Computed values

## monoclinic AgP₂ (space group #14), biaxial ε_∥ = -1%, (001) plane
PBEsol results
remark: doubtful: the k-points may have missed a band edge, or a crossing of bands
electron effective mass: 0.44 m0

## tetragonal InGaAl₂N₄ (space group #111), +1.6% uniaxial deformation along [001]
HSE06@PBE results
calculated min. direct gap: 3.056 eV

## zinc-blende InAs (space group F-43m), -2.4% biaxial strain in the (001) plane, other dimensions held
LDA results
remark: without LO-TO splitting
highest Γ-point phonon frequency: 230 1/cm
measured: unstrained InAs (F-43m): highest zone-centre phonon 221.8 cm⁻¹ (polycrystal, 295 K, micro-Raman)

## NiAs-type MgSe
PBE results
energy relative to the rock-salt phase: 6.45 meV per atom

## 2H-AlN, biaxial ε_∥ = +3%, (0001) plane
r²SCAN+D4 results
min. optical phonon freq. at Γ (imag. as negative): 260.3 1/cm
mean high-frequency relative permittivity: 4.265
measured: unstrained AlN (P63mc): electronic permittivity 4.6

## Mg2Hg3O5 (space group Imm2)
TPSS results
remark: doubtful: it includes the strain energy of another functional's geometry
formation energy from the elements: -1.2 eV atom⁻¹

## cubic double perovskite Sr₂CrReO₆
MACE-MPA-0 (machine-learned potential) results
atomic volume: 12 Å³ per atom

## SiGe5N8 (space group Pm), +3% biaxial strain in the (001) plane, other dimensions held
LAK results
reciprocal of the direction-averaged inverse hole effective mass: 1.460 m0

## triclinic LiCoP₂O₇ (space group #1)
PBE+U results
atomic volume: 11 Å³ per atom

## macedonite (PbTiO₃)
PBEsol results
calculated min. direct gap: 2.206 eV

## LiMg6InO8 (space group P4/mmm)
MACE-MPA-0 (machine-learned potential) results
c44: 113.9 GPa
VRH Poisson's ratio: 0.229
longitudinal wave velocity of the polycrystalline aggregate: 8.290 km/s
v_t (polycrystal): 4.917 km/s
elastic-constant Debye temperature T_D: 749.6 K

## cubic Sr₂SmIn (space group #225)
WC results
calculated band gap E_g: 0.0 eV

## hcp Rh (space group #194), +0.8% uniaxial deformation along [112̄0]
PBE results
density of states N(E) averaged over approximately E_F ± 0.2 eV: 1.748 states/eV per atom
energy difference ΔE with respect to the unstrained lattice: 0.797 meV per atom
σ_uniaxial (tensile > 0): 2.561 GPa

## rock-salt CdTe (space group Fm-3m), -3% biaxial strain in the (001) plane
r²SCAN results
density of states N(E) averaged over approximately E_F ± 0.2 eV: 0.302 states/eV per atom
average Fermi velocity: 5.598 10⁵ m/s
energy difference ΔE with respect to the unstrained lattice: 17.73 meV per atom
average in-plane normal stress (+ tensile, − compressive): -3.490 GPa

## Fe2HgCd (space group Fm-3m)
PBE results
remark: not the ground state
atomic volume: 17 Å³ per atom

## monoclinic ZrTa₂W₃C₆ (space group #8), +0.8% uniaxial deformation along [010]
PBE results
calculated band gap E_g: 0.0 eV

## L10 NiPt (space group P4/mmm)
PET-OMat-S (machine-learned potential) results
c44: 111.6 GPa
VRH Poisson's ratio: 0.323
longitudinal wave velocity of the polycrystalline aggregate: 4.531 km/s
v_t (polycrystal): 2.316 km/s
elastic-constant Debye temperature T_D: 325.9 K

## WMo2VSe8 (space group P-6m2), +1.5% biaxial strain in the (0001) plane
PBE+D3(BJ) results
atomic volume: 20 Å³ per atom

## tetragonal KCo₂SbAs (space group #107), -2.25% uniaxial deformation along [001]
PET-OMat-S (machine-learned potential) results
atomic volume: 21 Å³ per atom

## WTe₂, 2D slab, uniaxial strain of +1.5% parallel to the shortest primitive vector
PBEsol results
reciprocal of the direction-averaged inverse hole effective mass: 0.409 m0
energy difference ΔE with respect to the unstrained lattice: 2.149 meV per atom
uniaxial membrane stress (negative in compression): 1.319 N/m

## monoclinic OsFeSb₃As (space group #6), +3% uniaxial deformation along [010]
PBEsol results
atomic volume: 20 Å³ per atom

## EuGeN2 (space group P3m1), on the lattice of EuSiN2
SCAN results
average Fermi velocity: 1.407 10⁵ m/s
maximum atom-resolved spin moment: 6.588 μB

## cubic RuRhNiAl (space group #216)
PBEsol results
atomic volume: 13 Å³ per atom

## monoclinic In₅GaSb₆ (space group #6)
PBE results
mean Sb-site bond distance (CN = 4): 2.842 Å

## rhombohedral LaBiCr₂O₆ (space group #146), under 5 GPa
r²SCAN results
reciprocal of the direction-averaged inverse hole effective mass: 3.500 m0
maximum atom-resolved spin moment: 2.754 μB

## monoclinic Ga₄P₃As (space group #8), -3% uniaxial deformation along [010]
PBEsol results
reciprocal of the direction-averaged inverse hole effective mass: 0.166 m0

## Pb3Si7 (space group I-4m2)
PBEsol results
calculated band gap E_g: 0.0 eV

## 2H-SnS2 (space group P-3m1), -2.4% biaxial strain in the (0001) plane, other dimensions held
r²SCAN+D3(BJ) results
energy difference ΔE with respect to the unstrained lattice: 15.50 meV per atom
average in-plane normal stress (+ tensile, − compressive): -4.628 GPa

## tetragonal HfO₂, -2% uniaxial deformation along [001]
PBEsol results
mean strain normal to the load axis: 0.232 %

## LiBiTe2 (space group R3m)
PBEsol results
formation energy from the elements: -0.3 eV atom⁻¹

## tetragonal LaYSc₂O₆ (space group #123)
PBE results
electron effective mass: 0.66 m0

## tetragonal FeCoNi (space group #107)
PBEsol results
net magnetic moment μ: 1.6 μ_B/atom
measured: Fe0.333Co0.333Ni0.333 (alloy, Fm-3m): saturation moment per atom 1.702 μB (5 K, SQUID magnetometry)